Simulation summary

ZnGe$_2$ in Fm$\bar{3}$m, cubic | optB88-vdW (remark: doubtful: the k-mesh, or the interpolation on it, may be too coarse) | density of states within about 0.2 eV of the Fermi level 0.221 states/eV per atom | mean Fermi velocity 6.020 10⁵ m/s
Hf$_2$TiSnC$_4$ in P3m1, trigonal | PET-MAD-S 1.6 (machine-learned potential) | formation energy -0.2 eV/atom
Ag$_2$CdGeTe$_4$ in I$\bar{4}$2m, tetragonal | PBE0 | computed band gap 1.2 eV
W$_2$GaC in P6$_3$/mmc, hexagonal | PET-OMat-S (machine-learned potential) | lowest optical phonon at the zone centre (negative if imaginary) 50.02 cm⁻¹
In$_2$Al$_2$As$_3$N in Amm2, orthorhombic | PET-OMAD-S (machine-learned potential) | volume 22 Å³/atom
YPd2In in Fm-3m | HISS | density of states within about 0.2 eV of the Fermi level 0.396 states/eV per atom | mean Fermi velocity 8.904 10⁵ m/s
TiHfAu in P$\bar{3}$m1, trigonal | DFT-PBEsol (remark: doubtful) | resistivity from phonons at 300 K (in the basal plane) 107.4 μΩ cm | resistivity from phonons at 300 K (along c) 88.59 μΩ cm | electron-phonon coupling constant λ 0.982 | electrons' mean free path at 300 K 1.393 nm
FrKBrCl in P2/m, monoclinic | DFT-HSE06 | volume 42 Å³/atom
TiV$_3$ in P4/mmm, tetragonal | MACE-MPA-0 (machine-learned potential) | formation energy 0.1 eV/atom
CsBiO$_2$ in C2/c, monoclinic | r²SCAN+D3(BJ) | mean electronic relative permittivity 3.709 | long-wavelength refractive index (mean over directions) 1.926
ZrSn$_3$S$_8$ in R$\bar{3}$m, rhombohedral | sX-LDA | computed smallest direct gap 0.960 eV
BaCdO2 in R-3m | vdW-DF-cx | volume 17 Å³/atom; vs lab value: BaCdO2 (Pnma): volume = 16.86 Å³/atom (diffraction)
SnHg$_2$ZnS$_4$ in I$\bar{4}$2m, tetragonal | DFT-HSE06 | formation energy -0.4 eV/atom
chalcostibite CuSbS2 in Pnma, +1% uniaxial strain along [001] | DFT-r2SCAN | energy relative to the unstrained cell 0.324 meV/atom | uniaxial stress, positive in tension 0.485 GPa
Ir5RhSi4 in C2/m | DFT-r2SCAN | volume 14 Å³/atom
InAl$_3$PAs$_3$ in Pmm2, orthorhombic, -2% uniaxial strain along [010] | DD-r²SCANH | computed band gap 2.0 eV
Cd$_2$Zn$_3$Se$_4$Te in R3m, rhombohedral | DFT-r2SCAN | hole mass (harmonic mean over directions) 0.277 m_e
CsH2I in Pmmn, +2.4% biaxial strain in the (001) plane, other dimensions held | DFT-HSE06 | computed band gap 5.4 eV
Mg$_2$Sc$_2$Ni in I4/mmm, tetragonal | DFT-PBEsol | volume 20 Å³/atom
MgSc$_4$Zr in P4/mmm, tetragonal | DFT-r2SCAN | phonon-limited resistivity at 300 K 80 μΩ cm
CsAu$_2$Cl$_2$I in P2$_1$/m, monoclinic | DFT-PBEsol | mean electron effective mass 0.45 m_e
TaVRu$_2$ in P4/mmm, tetragonal | DFT-HSE06 | density of states within about 0.2 eV of the Fermi level 1.088 states/eV per atom | mean Fermi velocity 4.149 10⁵ m/s
CuAgBi in P63mc | MS2 | computed band gap 0.0 eV
HfAuGa in F$\bar{4}$3m, cubic, +2% biaxial strain in the (001) plane | DFT-HSE06 | computed smallest direct gap 1.154 eV